Within RS-DDH, epsilon-InSe (P-6m2) (+0.5% uniaxial strain along [11-20]) is found to have a calculated band gap of 1.17 eV. Measurements on unstrained InSe (P-6m2) find a band gap of 1.31 eV (4 K, near-band-edge photoluminescence peak).
BaCuSi (P-6m2) was studied in DFT (r2SCAN), where its phonon-limited resistivity at 300 K equals 31.4 μΩ cm.
Within DFT (PBEsol), TiSi2C3 (P3m1) (at 10 gigapascals) is found to have a calculated smallest direct gap of 1.085 eV.
Nb3ZrTi2N6 (niobium zirconium titanium nitride) (P4/mmm) was studied in PET-OMat-S (machine-learned potential) (remark: without LO-TO splitting), where its highest zone-center phonon frequency equals 617 cm-1.